Computed values

TPSS gives tetragonal AuCu₂In (P4/mmm, tetragonal) a calculated Eg of 0.0 eV.

LDA gives trigonal copper aluminum diselenide (CuAlSe₂) (P3m1, trigonal) a volume of 21 Å³ per atom. Experiment gives CuAlSe2 (I-42d) a volume of 21.54 Å³/atom (diffraction).

TASK gives tetragonal lanthanum vanadate (I4₁/amd, tetragonal) a calculated direct band gap of 3.972 eV.

PBEsol gives hexagonal Fr₃TeSe (P-6, hexagonal) (remark: doubtful) an ε(0) of 9.

r2SCAN+rVV10 predicts that orthorhombic TaPtAl (Imma, orthorhombic) has a volume of 15 Å³ per atom.

PET-OMAD-S (machine-learned potential) gives LuCuGe (P63mc) a C44 of 74.07 GPa, a νH of 0.237, a longitudinal wave velocity of the polycrystalline aggregate of 4.264 km s⁻¹, a speed of sound (shear waves, polycrystal) of 2.505 km s⁻¹ and a Debye temperature (elastic) of 319.5 K.

GFN1-xTB (tight binding) gives tetragonal ordered Ga₀.₄Al₀.₆P (I-4m2, tetragonal) (at a pressure of 3 GPa) a volume of 21 Å³ per atom.

MACE-MPA-0 (machine-learned potential) predicts that cubic cesium hexachlororuthenate(IV) (Cs₂RuCl₆) (Fm-3m, cubic) has a frequency of the highest optical mode at Γ in the computed cell of 293.2 cm^-1.

PBEsol gives trigonal Sn₂Ge₄SeTe₅ (P3m1, trigonal) a calculated Eg of 0.4 eV.

HSE06+D3(BJ) predicts that orthorhombic silicon monotelluride (SiTe) (Cmc2₁, orthorhombic) ((010)-plane biaxial strain: -3%) has a calculated Eg of 0.9 eV. In experiments on unstrained SiTe (amorphous), the optical gap is 1.24 eV (mobility edge to mobility edge transition, pump-probe reflectivity).

M08-HX predicts that orthorhombic Al₃As₂Sb (Imm2, orthorhombic) (under biaxial strain of +4.5% in the (010) plane, other dimensions fixed) has a calculated Eg of 3.7 eV.

PET-MAD-S 1.6 (machine-learned potential) predicts that monoclinic ordered BeZnSe₀.₅Te₁.₅ (Cm, monoclinic) has a ΔHf of -0.6 eV per atom.

rigid-ion Morse (force field) gives delafossite ScCuO₂ (R-3m, rhombohedral) a volume of 13 Å³ per atom. Experiment gives it a volume of 12.75 Å³/atom (diffraction).

MACE-MPA-0 (machine-learned potential) predicts that monoclinic Sr₂Sn₃O₈ (C2/m, monoclinic) has a VRH shear modulus G of 41.27 GPa, a Young's modulus (Voigt–Reuss–Hill average) of 108.9 GPa, a frequency of the highest optical mode at Γ in the computed cell of 567.4 cm^-1, a νH of 0.319, a longitudinal wave velocity of the polycrystalline aggregate of 5.337 km s⁻¹ and a speed of sound (shear waves, polycrystal) of 2.750 km s⁻¹.

r2SCAN gives monoclinic Hf₂Mo (C2/m, monoclinic) a mean distance between the hafnium site and the 14 closest atoms of 3.174 Å.

PBEsol gives tetragonal SrAg₂PtGe (I4mm, tetragonal) a C33 of 138.3 GPa, a C44 of 35.08 GPa, a direction-averaged Drude plasma frequency of 4.866 eV, an unscreened plasma energy in the basal plane of 4.581 eV, a c-axis Drude plasma frequency of 5.391 eV and a direction-averaged ρλ of 14.08 10⁻¹⁶ Ω m².